DFT results

| crystal | symmetry | theory | result | experiment |
|---|---|---|---|---|
| Y2Zn2Te | R-3m | DFT (r2SCAN) | formation energy -0.9 eV/atom | - |
| orthorhombic yttrium platinum boride Y<sub>2</sub>Pt<sub>8</sub>B | Amm2 | DFT (r2SCAN) | absorption of a small sphere in water (400 to 700 nm) 15 μm²/μm³; absorption of a small sphere in water (700 to 1350 nm) 3.7 μm²/μm³ | - |
| Ba2ErCu3O6 | P4/mmm | DFT (r2SCAN) | net moment without 4f moments 0.00 μB per formula unit | - |
| monoclinic C<sub>14</sub>H<sub>24</sub>Si<sub>2</sub> | C2/m | r2SCAN+rVV10 | volume 9 Å³/atom | volume = 10.27 Å³/atom (173 K, diffraction) |
| orthorhombic MgZr<sub>3</sub>Al intermetallic | Cmcm | DFT (r2SCAN) | permittivity at 633 nm (ε1) 0.28; permittivity at 633 nm (ε2) 25 | - |
| hexagonal Ta<sub>3</sub>SeI<sub>7</sub> | P6<sub>3</sub>mc | r2SCAN+rVV10 | distance to the next valence band 0.00 eV | - |
| YIrCu | Imma | DFT (r2SCAN) | permittivity at 633 nm (ε1) -0.95; permittivity at 633 nm (ε2) 28 | - |
| Ca6Sn2NS | Fm-3m | r2SCAN+rVV10 | field gradient Vzz (S) 0.00 ×10²¹ V/m² | - |
| triclinic FeAl<sub>2</sub>Se<sub>3</sub>S | P1 | DFT (r2SCAN) | hole mass (along b) 3.4 m_e; hole mass (at 18° from [10−1]) 42 m_e | - |
| monoclinic NbS<sub>2</sub>Cl<sub>2</sub> | C2/m | r2SCAN+rVV10 | electron mass (at 8° from the normal to the bc plane) 1.3 m_e; electron mass (along b) 2.7 m_e; electron mass (at 8° from c) 3.1 m_e | - |
| tetragonal zirconium manganese silicide Zr<sub>4</sub>Mn<sub>4</sub>Si<sub>7</sub> | I4/mmm | DFT (r2SCAN) | log moment slope with log volume 2.38; hydrostatic bulk modulus 145 GPa | - |
| tetragonal Ca<sub>2</sub>AgAu<sub>7</sub> intermetallic | P-4m2 | DFT (r2SCAN) | field gradient Vzz (Ca) 2.57 ×10²¹ V/m²; field gradient's asymmetry (Ca) 0.07; quadrupole coupling size (Ca) 2.54 MHz; highest NQR line (Ca) 0.544 MHz; field gradient Vzz (Ag) 5.92 ×10²¹ V/m²; field gradient's asymmetry (Ag) 0.00 | - |
| monoclinic HI | C2/c | r2SCAN+rVV10 | electron effective mass 0.54 m_e | - |
| chalcopyrite LiInSe<sub>2</sub> | - | r2SCAN+SOC | r2SCAN gap with the coupling 2.05 eV | LiInSe2 (Pna21): band gap = 2.86 eV |
| Sr2Pd3O8 | R-3m | DFT (r2SCAN) | electron effective mass 2.20 m_e | - |
| ZrTi3Fe2 | P4/mmm | DFT (r2SCAN) | formation energy -0.1 eV/atom | - |